Computed values

With PBE, we obtain for tetragonal Sr2HfMnO6 (space group #123) (+3% uniaxial strain parallel to [100]) (remark: not the ground state) a net spin moment of 0.30 μB/atom.
With PBEsol, we obtain for orthorhombic Sn2SiGeSe8 (space group #44) a density of states within about 0.4 eV of the Fermi energy of 0.450 states/eV per atom.
As measured, unstrained LiCl (Fm-3m) has a volume of 17.00 Å³/atom (diffraction). Calculations on B1 lithium chloride (+1% isotropic strain within the (111) plane) with LDA yield a V/N of 15.5 Å³ per atom.
With HSE06@PBE, we obtain for orthorhombic NaGe2N3 (space group #36) (-0.75% uniaxial strain parallel to [010]) a calculated minimum direct band gap of 3.760 eV.
Calculations on orthorhombic TbIrSi2 (space group #71) (under uniaxial strain of -3% in the [100] direction, other dimensions fixed) with PBE (remark: doubtful: the cells may be in different spin or electronic states, so their differences needn't come from the stated change) yield a density of states within about 0.4 eV of the Fermi energy of 1.316 states/eV per atom, a spin polarization around the Fermi energy of -73.11 %, a largest local magnetic moment (spin contribution) of 5.960 Bohr magnetons and an elastic strain energy of 12.69 meV/atom.
With r²SCAN, we obtain for trigonal CoTi (space group #164) a density of states within about 0.2 eV of the Fermi energy of 1.133 states/eV per atom, a spin polarization around the Fermi energy of -46.12 % and a largest local magnetic moment (spin contribution) of 1.989 Bohr magnetons.
Calculations on orthorhombic Co2P (dicobalt phosphide) (space group #62) (-1.5% uniaxial strain parallel to [001]) with SevenNet-0 (machine-learned potential) yield an elastic strain energy of 1.343 meV/atom and a uniaxial stress (tension positive) of -2.673 GPa.
In the lab, Pb2ScNbO6 (alloy, Pm-3m) shows a band gap of 3.2 eV (optical absorption edge). With PBEsol, we obtain for orthorhombic Pb2ScNbO6 (lead scandium niobate) (space group #25) a calculated energy band gap of 2.32 eV.
When MnPt (P4/mmm) is measured, the ordered moment is 4.3 μB (powder, for Mn, 295 K, neutron diffraction). With LAK, we obtain for MnPt (space group P4/mmm) (remark: doubtful: it relaxed to a cell whose proportions differ from the given one's by over 8%) a density of states within about 0.4 eV of the Fermi energy of 0.293 states/eV per atom and a largest local magnetic moment (spin contribution) of 4.126 Bohr magnetons.
With r²SCAN, we obtain for trigonal Al6N5P (space group #156) a V/N of 11.7 Å³ per atom.
With PBEsol, we obtain for rhombohedral AgCrSeTe (space group #160) (+1.5% isotropic strain within the (0001) plane) an ε⊥ (normal to the (0001) plane) of -1.102 %.
Calculations on SnSi4C5 (space group I-4m2) with GFN1-xTB (tight binding) (remark: without LO-TO splitting) yield a highest optical phonon frequency at Γ of 791 cm^-1.
With MACE-MPA-0 (machine-learned potential), we obtain for tetragonal LiCuH2 (space group #122) a bulk modulus of 53 GPa.
With PET-OMAD-S+D3(BJ) (machine-learned potential), we obtain for monoclinic ordered In0.75Ga0.25S (space group #8) a min. optical phonon freq. at Γ (imag. as negative) of 39.25 cm^-1.
Calculations on monoclinic ordered NiSn0.75Si0.25 (space group #6) (+1.5% isotropic strain within the (010) plane) with r²SCAN yield a V/N of 15.7 Å³ per atom.
Calculations on Ti2CN (space group P4/mmm) (+2% uniaxial strain along [100], other dimensions held) with GFN1-xTB (tight binding) yield an elastic strain energy of 5.415 meV/atom and a uniaxial stress (tension positive) of 7.846 GPa.
With PBE+D3(BJ), we obtain for trigonal TlGaSeTe (space group #156) a V/N of 30.0 Å³ per atom.
In the lab, WS2 (P63/mmc) shows a volume of 17.68 Å³/atom (diffraction). Calculations on 2H-WS2 (space group P63/mmc) with GFN1-xTB (tight binding) (remark: doubtful: it relaxed to a cell whose proportions differ from the given one's by over 8%) yield a V/N of 17.1 Å³ per atom.
With PBE, we obtain for orthorhombic ZrCoGe2 (space group #26) a net spin moment of 0.04 μB/atom.
Calculations on monoclinic ScIn2GaN4 (space group #8) (pressure: 2.5 GPa) with revTPSS yield a calculated minimum direct band gap of 0.855 eV.
Calculations on monoclinic Mg5ZnO6 (space group #12) (biaxially strained by +2.4% in the (001) plane, cell otherwise fixed) with PBEsol (remark: doubtful) yield a hole effective mass (harmonic mean over directions) of 2.086 m_0.
With PBEsol, we obtain for cubic GdY3Ni4Sb4 (space group #215) a net spin moment of 0.58 μB/atom.
With PBE, we obtain for Pt3Au5 (space group P4mm) a calculated density of 19.17 g/cc, a mean nearest-neighbour distance of 2.846 Å, a unit-cell edge length a of 2.861 Å, a cell length c of 16.61 Å and a first-shell ⟨d⟩ at the Pt site of 2.917 Å.
Calculations on Zr3Ti4N7 (space group Immm) (-2% biaxial strain in the (100) plane) with PBEsol yield a density of states within about 0.4 eV of the Fermi energy of 0.373 states/eV per atom.
Calculations on orthorhombic CoCu (space group #25) (-0.75% isotropic strain within the (001) plane) with MEAM (force field) yield an elastic strain energy of 0.974 meV/atom and an average in-plane stress (σxx + σyy)/2 (tensile > 0) of -1.885 GPa.
Calculations on trigonal ordered Si0.1875Ge0.8125 (space group #156) with PBEsol (remark: doubtful: it includes the strain energy of another functional's geometry) yield a ΔHf of 0.02 eV atom⁻¹.
Calculations on tetragonal HfWO5 (space group #107) with HSE06 yield a calculated minimum direct band gap of 2.938 eV.
Calculations on MoWTe4 (space group P-6m2) with PBEsol (remark: doubtful) yield a hole effective mass (harmonic mean over directions) of 0.533 m_0.
Calculations on Ca2FeNbO6 (space group Pmm2) with WC yield a net spin moment of 0.38 μB/atom.
With revPBE, we obtain for cubic Rb4SnS4 (space group #215) a me* of 0.45 m_0.
Experimentally, Al (Fm-3m) has a volume of 16.60 Å³/atom (diffraction). With PBE, we obtain for hcp aluminum a V/N of 16.6 Å³ per atom.
Calculations on trigonal In8Te2Se3S3 (space group #156) with optB88-vdW (remark: doubtful: it includes the strain energy of another functional's geometry) yield a ΔHf of -0.50 eV atom⁻¹.